{"compound": "Li2ZnSi", "space_group": "F-43m", "system": "(110) surface, 6.3 Å film", "method": "hybrid DFT (HSE06)", "calculated band gap [eV]": 0.0}
{"compound": "Mg1 Sc1 Zr2", "system": "(110) thin film, ≈9 Å thick, Mg → Li substitution at the outermost Mg sites", "method": "DFT-PBEsol", "calculated band gap [eV]": 0.0}
{"compound": "Fe6InGaB", "space_group": "P-6", "method": "HISS", "calculated band gap [eV]": 0.0}
{"compound": "Mg1 Rh2 Ta1 (110)", "space_group": "P4/mmm", "system": "6.4 Å thick layer", "method": "PBEsol+SOC", "calculated band gap [eV]": 0.0}
{"compound": "Ga4 Ge2 S1 Se1", "space_group": "I-4", "method": "SOGGA11-X", "calculated band gap [eV]": 2.7}
{"compound": "Ag3TeS3F", "space_group": "R3m", "method": "hybrid DFT (HSE06)", "calculated band gap [eV]": 2.4}
{"compound": "Sb1 Sc2", "space_group": "P4/nmm", "method": "hybrid DFT (HSE06)", "calculated band gap [eV]": 0.0}
{"compound": "Ga4 S1 Se3", "space_group": "Cm", "method": "HSE06+D3(BJ)", "calculated band gap [eV]": 1.8}
{"compound": "Nb5 Ni1", "system": "(010) thin film, approx. thickness: 13 Å, orientation: {110} (parent cubic basis), substitution: Ta for outermost Nb", "method": "HISS+SOC", "calculated band gap [eV]": 0.0}
{"compound": "Ti4Co5Ag", "space_group": "P4/mmm", "system": "(110) surface, 8.4 Å film", "method": "r2SCAN+rVV10", "calculated band gap [eV]": 0.0}
{"compound": "Cd2 Mg1 S2 Se1 (100)", "space_group": "Imm2", "system": "8.3 Å thick layer", "method": "hybrid DFT (HSE06)", "calculated band gap [eV]": 3.0}
{"compound": "Bi1 Cu1 S3 Sr1 (010)", "space_group": "P21/m", "system": "5.9 Å thick layer", "method": "DFT (r2SCAN)", "calculated band gap [eV]": 0.8}
{"compound": "Cr2AlC", "space_group": "R-3m", "method": "hybrid DFT (HSE06)", "calculated band gap [eV]": 0.0, "measured": "Cr2AlC (MAX phase, P63/mmc): band gap = 0 eV (a metal, no gap)"}
{"compound": "Fe3 Ir1", "system": "(100) thin film, t_film ≈ 8 Å, surface ∥ parent {0001}_hex, Ru replacing the outermost Fe", "method": "DFT-PBEsol", "calculated band gap [eV]": 0.0}
{"compound": "Hf1 Ni3 Zn2 (10-10)", "space_group": "P-3m1", "system": "7.2 Å thick layer", "method": "hybrid DFT (HSE06)", "calculated band gap [eV]": 0.0}
{"compound": "Ag4 Al2 La1 (100)", "space_group": "I4/mmm", "system": "7.0 Å thick layer", "method": "DFT-PBEsol", "calculated band gap [eV]": 0.0}
{"compound": "As1 F2 N1", "space_group": "Cmc21", "method": "PBEsol+D3(BJ)", "calculated band gap [eV]": 2.6}
{"compound": "F1 Ga1 S1", "space_group": "Pnnm", "system": "free-standing 2D crystal, 4L", "method": "HISS", "calculated band gap [eV]": 5.4}
{"compound": "chromium monogermanide (10-10)", "space_group": "P6/mmm", "system": "18.6 Å thick layer", "method": "HISS", "calculated band gap [eV]": 0.0}
{"compound": "Ru2 Si1 Ti1 (110)", "space_group": "Fm-3m", "system": "6.3 Å thick layer", "method": "DFT (r2SCAN)", "calculated band gap [eV]": 0.0, "measured": "bulk Ru2 Si1 Ti1 (Fm-3m): band gap = 0.24 eV (polycrystal)"}
{"compound": "Ba1 Pd2 Sb1 Sn1", "space_group": "P4/nmm", "method": "hybrid DFT (HSE06)", "calculated band gap [eV]": 0.0}
{"compound": "InBiS2", "space_group": "C2/m", "method": "hybrid DFT (HSE06)", "calculated band gap [eV]": 0.0}
{"compound": "AuCrTe2", "space_group": "R-3m", "system": "(10-10) surface, 5.7 Å film", "method": "PBEsol+DMFT", "calculated band gap [eV]": 0.0}
{"compound": "In2 N1 Zr6", "space_group": "Fm-3m", "method": "DFT (LDA)", "calculated band gap [eV]": 0.0}
{"compound": "Al1 Ba2 H2 In1 Sn2", "space_group": "Pm", "method": "DFT (LDA)", "calculated band gap [eV]": 0.5}
{"compound": "Mg2 O3 Zn1", "space_group": "P4/nmm", "method": "hybrid DFT (HSE06)", "calculated band gap [eV]": 4.1}
{"compound": "MoSi2-type Ti2Pd", "space_group": "I4/mmm", "method": "hybrid DFT (HSE06)", "calculated band gap [eV]": 0.0}
{"compound": "Cu1 V5", "space_group": "P2/m", "method": "hybrid DFT (HSE06)", "calculated band gap [eV]": 0.0}
{"compound": "Al2 Ge4 Sr3 (110)", "space_group": "C2/m", "system": "11.8 Å thick layer", "method": "hybrid DFT (HSE06)", "calculated band gap [eV]": 0.0}
{"compound": "Co1 La1 P2 Pd1", "system": "(110) thin film, thickness ≈ 8 Å, indexed as {100} in the underlying tetragonal cell, Ru substituted for the outermost Co", "method": "hybrid DFT (HSE06)", "calculated band gap [eV]": 0.0}
{"compound": "InBi2Te4", "space_group": "R-3m", "system": "sheet, 2 layers", "method": "HSE06+D3(BJ)", "calculated band gap [eV]": 0.0}
{"compound": "C3 Ge1 Si3 Sn1 (010)", "space_group": "Amm2", "system": "17.2 Å thick layer", "method": "DFT-PBEsol", "calculated band gap [eV]": 0.0}